Computed values

* RbK3SeSO6 [P3m1]: DFT (PBEsol) max. Γ phonon freq. (computed cell) 939.0 1/cm
* tellurium dioxide [Pmc2_1]: HSE06+D3(BJ) max. Γ phonon freq. (computed cell) 825.8 1/cm
* AsBa4Cl5 [Immm]: HSE06 hybrid DFT max. Γ phonon freq. (computed cell) 180.8 1/cm
* ordered Al0.25Ga0.75N [Pm-3m]: DFT (PBEsol) max. Γ phonon freq. (computed cell) 603.0 1/cm, energy relative to the composition-weighted average of AlN and GaN in their Fm-3m forms 25.22 meV per atom
* cadmium orthosilicate [Pbam]: HSE06 hybrid DFT max. Γ phonon freq. (computed cell) 803.1 1/cm
* BaSr5Ni2O8 [C2]: r2SCAN meta-GGA max. Γ phonon freq. (computed cell) 634.7 1/cm, largest on-site spin moment 1.374 μB, energy relative to the composition-weighted average of Ba3NiO4 and Sr3NiO4 in their R-3c forms 11.70 meV per atom
* ordered CdSi0.5Ge0.5PBi [C2]: BEEF-vdW max. Γ phonon freq. (computed cell) 389.7 1/cm
* WC-type ZrSe [P-6m2]: DFT (PBEsol) max. Γ phonon freq. (computed cell) 254.4 1/cm
* Co4Rh [I4/m]: PET-OMat-S (machine-learned potential) max. Γ phonon freq. (computed cell) 231.8 1/cm
* sodium azide [C2/m]: DFT (PBEsol) max. Γ phonon freq. (computed cell) 2178 1/cm
* Cs2H2STe [Pm]: DFT (PBEsol) max. Γ phonon freq. (computed cell) 2569 1/cm
* Rb2Au6SiGe [R3m]: r2SCAN meta-GGA max. Γ phonon freq. (computed cell) 318.1 1/cm, energy relative to the composition-weighted average of RbAu3Si and RbAu3Ge in their R3m forms -1.571 meV per atom
* Ca3SSi [Imma]: MACE-MPA-0 (machine-learned potential) max. Γ phonon freq. (computed cell) 257.6 1/cm
* ordered NaBr0.25Cl0.75 [Amm2]: HSE06 hybrid DFT max. Γ phonon freq. (computed cell) 208.0 1/cm
* ordered Ba0.5Sr0.5CaSb [I4mm]: vdW-DF2 max. Γ phonon freq. (computed cell) 204.4 1/cm
* manganese cobalt boride MnCo3B2 [Fmm2]: SevenNet-0 (machine-learned potential) max. Γ phonon freq. (computed cell) 532.6 1/cm
* Cd7S4Te2Se [Imm2]: HSE06 hybrid DFT max. Γ phonon freq. (computed cell) 283.4 1/cm, energy relative to the composition-weighted average of Cd7S4Se3 and Cd7S4Te3 in their Imm2 forms 0.488 meV per atom
* NiCN2 [P-6m2], at 16 GPa: r2SCAN meta-GGA max. Γ phonon freq. (computed cell) 2269 1/cm, largest on-site spin moment 1.469 μB
* ordered Cd0.2Mg0.8S0.2Te0.8 [Imm2]: HSE06 hybrid DFT max. Γ phonon freq. (computed cell) 338.2 1/cm
* potassium silver oxide KAgO2 [Cmcm]: r2SCAN meta-GGA max. Γ phonon freq. (computed cell) 594.8 1/cm
* Nb-Ni-Al compound Nb2NiAl3 [R-3m]: PET-OMat-S (machine-learned potential) max. Γ phonon freq. (computed cell) 517.4 1/cm
* manganese nickel gold nitride MnNi2AuN [P4/mmm]: MACE-MPA-0 (machine-learned potential) max. Γ phonon freq. (computed cell) 548.0 1/cm
* ordered W0.5Mo0.5S2 [Cm]: PET-OMat-S+D3(BJ) (machine-learned potential) max. Γ phonon freq. (computed cell) 442.9 1/cm
* CsK3H3Br [Pmmm]: DFT (PBEsol) max. Γ phonon freq. (computed cell) 671.8 1/cm
* lithium bismuth antimonide Li6BiSb [P4/mmm]: DFT (PBEsol) max. Γ phonon freq. (computed cell) 384.2 1/cm, energy relative to the composition-weighted average of Li3Sb and Li3Bi in their Fm-3m forms 1.474 meV per atom
* ordered SiS0.5TeSe0.5 [Cm]: HSE06+D3 max. Γ phonon freq. (computed cell) 548.8 1/cm, energy relative to the composition-weighted average of Si2SSe3 and Si2STe3 in their Cm forms 6.813 meV per atom
* titanium aluminum carbide Ti3AlC [Pm-3m]: r2SCAN meta-GGA max. Γ phonon freq. (computed cell) 694.5 1/cm, polycrystalline Poisson's ratio ν (Hill average) 0.228, longitudinal sound speed in the polycrystalline material 8.543 km s⁻¹, polycrystalline shear wave velocity 5.071 km s⁻¹, elastic Debye temperature θD 685.4 K; vs experiment: Poisson's ratio = 0.25 (powder)
* ordered BaHf0.5Zr0.5SiO5 [P-1]: DFT (PBEsol) max. Γ phonon freq. (computed cell) 919.4 1/cm
* Au2ClCs3HRb [Pm]: r2SCAN meta-GGA max. Γ phonon freq. (computed cell) 473.6 1/cm, energy relative to the composition-weighted average of Cs4Au2HCl and Rb4Au2HCl in their P2/m forms 5.223 meV per atom
* ordered ZnSnSb1.5P0.5 [C2]: DFT-LDA max. Γ phonon freq. (computed cell) 331.1 1/cm, energy relative to the composition-weighted average of ZnSnP2 and ZnSnSb2 in their I-42d forms 19.35 meV per atom
* Br3ClK2Pd [Amm2]: MACE-MPA-0 (machine-learned potential) max. Γ phonon freq. (computed cell) 286.7 1/cm
* copper cadmium gallium selenide CuCdGaSe3 [Cm]: DFT (PBEsol) max. Γ phonon freq. (computed cell) 257.0 1/cm